Task: estimate the DFT (PBEsol) result for AlWCO in P3m1.
Answer: min. optical phonon freq. at Γ (imag. as negative) 112.6 cm⁻¹

Q: What does PET-OMat-S (machine-learned potential) give for AgCuSb₂ in P3̄m1?
A: The average volume per atom is 22.2 Å³ per atom.

Task: estimate the DFT (PBEsol) result for NaCl-type SrS (+1.5% equibiaxial strain in (111)).
Answer: calculated smallest valence-to-conduction band gap at the same k-point 2.758 eV
Experimentally, unstrained SrS (NaCl structure, Fm-3m) has a smallest direct gap of 4.83 eV (2 K, at X).

Q: What does DFT (PBEsol) give for ordered CuIn₀.₅Ga₀.₅O₂ in R3̄m?
A: The density ρ is 6.338 g/cm3, the average nearest-neighbor distance is 1.899 Å, the lattice parameter along the a axis is 3.137 Å, the cell length c is 34.63 Å and the mean Ga-site bond distance (CN = 6) is 2.047 Å.

Task: estimate the GFN1-xTB (tight binding) result for rock-salt BP.
Answer: average volume per atom 10.6 Å³ per atom
In the lab, BP (F-43m) shows a volume of 11.77 Å³/atom (diffraction).

Q: What does revPBE give for fluorite-type PtGa₂ (lattice fixed to that of AuGa₂)?
A: The elastic stiffness coefficient c44 is 26.76 GPa, the Poisson's ratio (Voigt–Reuss–Hill average) is 0.321, the longitudinal wave velocity of the polycrystalline aggregate is 3.079 km/s, the transverse sound velocity vt of the polycrystalline aggregate is 1.580 km/s and the Debye characteristic temperature from elastic data is 192.1 K.

Q: What does GW (G0W0 from PBE) give for NaMgAs in P4/nmm (-1% biaxial strain in the (001) plane)?
A: The calculated smallest valence-to-conduction band gap at the same k-point is 1.921 eV.

Task: estimate the r2SCAN meta-GGA result for CaF₂ in Fm3̄m (+3% equibiaxial strain in (001)).
Answer: calculated smallest valence-to-conduction band gap at the same k-point 7.808 eV
In the lab, unstrained CaF2 (Fm-3m) shows a smallest direct gap of 12.1 eV (far-UV reflectance).

Q: What does PET-OMAD-S (machine-learned potential) give for WMo2 in I4/mmm?
A: The G_Hill is 102.9 GPa, the VRH Young's modulus is 274.3 GPa, the elastic stiffness coefficient c11 is 435.1 GPa, the elastic stiffness coefficient c12 is 191.5 GPa, the elastic stiffness coefficient c13 is 190.7 GPa and the elastic stiffness coefficient c33 is 436.5 GPa.

Task: estimate the PBE0@PBE result for NaTlO₂ in R3̄m (under 4.5 GPa).
Answer: calculated smallest valence-to-conduction band gap at the same k-point 2.723 eV

Q: What does DFT-LDA give for ZnTe (+0.5% equibiaxial strain in (001))?
A: The reciprocal of the direction-averaged inverse hole effective mass is 0.178 mₑ, the E(ε) − E(0) is 0.299 meV/atom and the average in-plane normal stress (+ tensile, − compressive) is 0.356 GPa.
In experiments on unstrained ZnTe (zincblende, F-43m), the hole mass is 0.65 m_e.

Task: estimate the DFT (PBEsol) result for rock-salt ZrN in Fm-3m (at 10 GPa) (remark: without LO-TO splitting).
Answer: highest-frequency Γ mode without LO–TO splitting 536 cm⁻¹

Q: What does EAM (force field) give for β′-TiNi₂Al?
A: The min. optical phonon freq. at Γ (imag. as negative) is 169.0 cm⁻¹.

Q: What does PET-OMAD-S (machine-learned potential) give for LiMg7 in P-6m2?
A: The transverse sound velocity vt of the polycrystalline aggregate is 3.393 km/s and the Debye characteristic temperature from elastic data is 400.9 K.

Q: What does DFT (PBEsol) give for antifluorite K₂Se?
A: The Poisson's ratio (Voigt–Reuss–Hill average) is 0.290, the longitudinal wave velocity of the polycrystalline aggregate is 3.529 km/s, the transverse sound velocity vt of the polycrystalline aggregate is 1.918 km/s and the Debye characteristic temperature from elastic data is 192.3 K.

Task: estimate the WC result for ScNiSb in F-43m (on the lattice of LuNiSb).
Answer: largest local magnetic moment (spin contribution) 0.000 μ_B

Task: estimate the PBEsol on HSE06 bands with spin–orbit coupling result for AlBP2 in P-4m2.
Answer: basal-plane μp at 300 K 405.5 cm²/(V s), mean in-plane hole mobility at 300 K (plane of strain) 396.6 cm²/(V s) and μp normal to the strained plane at 300 K 405.5 cm²/(V s)

Q: What does DFT (PBEsol) give for LaIn in Pm3̄m (lattice fixed to that of YIn)?
A: The bulk modulus K is 95 GPa.

Task: estimate the MACE-MPA-0 (machine-learned potential) result for Mg₃Sb₂ in P3̄m1.
Answer: average volume per atom 27.0 Å³ per atom
When it is measured, the volume is 26.18 Å³/atom (diffraction).

Q: What does GFN1-xTB (tight binding) give for GeSiC2 in P-4m2 (+1% uniaxial strain along [001])?
A: The calculated Eg is 2.17 eV.

Task: estimate the DFT (PBE) result for TiAgCuW in P4mm (remark: doubtful).
Answer: net magnetic moment μ 0.08 μ_B/atom

Q: What does HSEsol give for GaP?
A: The calculated Eg is 2.19 eV.
Measurements on GaP (F-43m) find a band gap of 2.25 eV (p-type).

Task: estimate the DFT (PBEsol) result for ScNi in Pm3̄m (under 8 GPa) (remark: without LO-TO splitting).
Answer: highest-frequency Γ mode without LO–TO splitting 223 cm⁻¹

Task: estimate the r2SCAN meta-GGA result for Ti in P6/mmm (remark: without LO-TO splitting).
Answer: highest-frequency Γ mode without LO–TO splitting 235 cm⁻¹

Q: What does DFT (PBEsol) give for CaPd2P2 in I4/mmm (on the lattice of SrPd2P2)?
A: The average nearest-neighbor distance is 2.516 Å and the mean Ca-site bond distance (CN = 16) is 3.192 Å.

Q: What does r2SCAN meta-GGA give for TiN?
A: The average volume per atom is 9.5 Å³ per atom.
As measured, TiN (Fm-3m) has a volume of 9.49 Å³/atom (diffraction).

Task: estimate the PET-OMAD-S (machine-learned potential) result for ordered Ga₀.₅Al₀.₅P in P4̄m2 (+1.2% equibiaxial strain in (110)).
Answer: average volume per atom 20.5 Å³ per atom

Task: estimate the PET-MAD-S 1.6 (machine-learned potential) result for HfNbCN in P3m1.
Answer: G_Hill 170.5 GPa, VRH Young's modulus 422.9 GPa, elastic stiffness coefficient c11 512.9 GPa, elastic stiffness coefficient c12 157.5 GPa, elastic stiffness coefficient c13 126.9 GPa and elastic stiffness coefficient c33 594.5 GPa

Task: estimate the DFT (PBEsol) result for CdGeN₂ in R3̄m.
Answer: bulk modulus K 189 GPa

Q: What does DFT (PBEsol) give for rock-salt CaSe (uniaxial [001] strain of +2%)?
A: The longitudinal wave velocity of the polycrystalline aggregate is 4.939 km/s, the transverse sound velocity vt of the polycrystalline aggregate is 2.959 km/s and the Debye characteristic temperature from elastic data is 330.9 K.

Q: What does DFT (PBEsol) give for PbSb2O6 in P-31m (-1% biaxial strain in the (0001) plane)?
A: The strain along the (0001) plane normal is 1.180 %.

Q: What does LAK give for HfNbB₄ in Pmmm (remark: doubtful: it includes the strain energy of another functional's geometry)?
A: The mixing energy relative to HfB₂ and NbB₂ in the P6/mmm structure is -3.551 meV/atom.